monoclinic Pd4Cu3In2 (space group C2/m), (100) facet, 8.0 Å thick
functional: DFT (LDA)
remark: doubtful: it includes the strain energy of another functional's geometry
γ_surf: 1.68 J m-2

orthorhombic TaNbWVS8 (space group Pmm2)
functional: DFT (LDA)
electronic DOS in a window of about ±0.4 eV centered on the Fermi energy: 0.609 states/eV per atom
maximum local spin moment: 0.000 Bohr magnetons

MgSiO3 ilmenite, magnesium-site iron, on 1 of 8 sublattice sites
functional: r2SCAN+rVV10
calculated maximum gap around the Fermi energy: 2.209 eV
calculated occupied-unoccupied gap: 0.000 eV
observed: undoped MgSiO3 (enstatite, Pbca): band gap = 8.8 eV (300 K, normal-incidence specular reflectance)

monoclinic Al5Ga3As6Sb2 (space group Cm)
functional: DFT-r2SCAN
effective mass of electrons: 0.11 m₀

tetragonal Sn5SSe4 (space group I4/mmm)
functional: DFT-PBEsol
bulk elastic modulus: 57 GPa

monoclinic Ga4B2N4AsP (space group Cm)
functional: vdW-DF-cx
remark: doubtful
hole conductivity effective mass (directional harmonic mean): 0.304 m₀

orthorhombic PtPd5Cu6 (space group Cmmm), (010) facet, 18.9 Å thick
functional: DFT-r2SCAN
γ_surf: 1.66 J m-2

orthorhombic AgRhGeS4 (space group Imma), sulfur-site arsenic (next to 1 Ag, 1 Ge and 2 Rh), on 1 of 16 sublattice sites
functional: DFT-r2SCAN
cell parameter a: 7.207 Å
unit-cell parameter b: 7.329 Å
unit-cell parameter c: 10.08 Å
average distance from the impurity site to the 4 nearest atoms: 2.464 Å
ΔV_atom/V_atom: 1.077 %

InGa3, (100) slab, film thickness ca. 8 Å, Miller indices {110} referred to the underlying tetragonal lattice
functional: DFT-r2SCAN
electronic DOS in a window of about ±0.2 eV centered on the Fermi energy: 0.358 states/eV per atom

monoclinic K4ThO4 (space group C2/m), (010) facet, 3.7 Å thick
functional: DFT-HSE06
γ_surf: 0.47 J m-2

orthorhombic Mg2ZnS2Se (space group Cmc2_1)
functional: DFT-PBEsol
polycrystalline shear wave velocity: 2.527 km/s
θD from elastic constants: 299.5 K

Ga2Al3 (space group R-3m), (10-11) surface, 10.0 Å film
functional: DFT-PBEsol
work function: 4.25 eV

tetragonal ZnO (space group I4cm)
functional: DFT (LDA)
calculated energy gap: 0.87 eV
observed: ZnO (wurtzite, P63mc): band gap = 3.38 eV

monoclinic MgPb3SnS5 (space group Cm), neutral interstitial magnesium, supercell size: 30 atoms
functional: DFT-r2SCAN
calculated maximum gap around the Fermi energy: 0.707 eV
calculated occupied-unoccupied gap: 0.707 eV

rhombohedral Cr2AlC (space group R-3m), (11-20) facet, 4.2 Å thick
functional: DFT-PBEsol
electronic DOS in a window of about ±0.2 eV centered on the Fermi energy: 0.950 states/eV per atom
spin polarization near the Fermi level: 41.10 %
maximum local spin moment: 1.659 Bohr magnetons

orthorhombic In3Al3B2N8 (space group Cmm2), neutral vacant nitrogen site (site 4 of 4), supercell size: 32 atoms
functional: DFT-HSE06
remark: doubtful: a hybrid seldom loses a moment, so this one has probably kept a false state from its start
calculated maximum gap around the Fermi energy: 1.690 eV
calculated occupied-unoccupied gap: 0.000 eV
total spin moment per cell: 0.000 Bohr magnetons
maximum local spin moment: 0.000 Bohr magnetons

La3Rh2AgIn3 (space group P-62m), (10-10) surface, 6.5 Å film
functional: DFT-HSE06
calculated energy gap: 0.00 eV

monoclinic GdS2 (space group P2_1/c)
functional: DFT-HSE06
maximum local spin moment: 7.015 Bohr magnetons

orthorhombic AgCNS
functional: GW (G₀W₀@r2SCAN)
calculated maximum gap around the Fermi energy: 3.819 eV
calculated occupied-unoccupied gap: 3.819 eV
observed: AgCNS (C2/c): band gap = 3.4 eV (powder, nanostructure, diffuse reflectance)

orthorhombic In5AlP6 (space group Pmm2), neutral aluminum-on-phosphorus antisite (site 3 of 4), 24-atom host supercell, chemical potentials taken from the elemental phases
functional: SCAN+rVV10
remark: doubtful: it includes the strain energy of another functional's geometry
formation energy E_f: 2.77 eV

monoclinic GeSi4O10 (space group Cm), oxygen-site nitrogen (site 3 of 7), on 1 of 20 sublattice sites
functional: DFT-r2SCAN
calculated occupied-unoccupied gap: 1.849 eV

tetragonal Fe2PdNi (space group I4/mmm), (100) facet, 9.0 Å thick
functional: HSEsol
remark: doubtful: the cells may be in different spin or electronic states, so their differences needn't come from the stated change
electronic DOS in a window of about ±0.2 eV centered on the Fermi energy: 0.315 states/eV per atom
spin polarization near the Fermi level: -30.83 %

cubic Hf12Ir3Pt (space group Fm-3)
functional: DFT-PBEsol
electronic DOS in a window of about ±0.4 eV centered on the Fermi energy: 1.070 states/eV per atom
mixing enthalpy with respect to Pm-3n Hf3Pt and Pm-3n Hf3Ir: -0.453 meV/atom

trigonal SrPbTeO6 (space group P312), neutral hydrogen interstitial defect, 27-atom host supercell, chemical potentials taken from the elemental phases
functional: rev-vdW-DF2
remark: doubtful: it includes the strain energy of another functional's geometry
formation energy E_f: 0.09 eV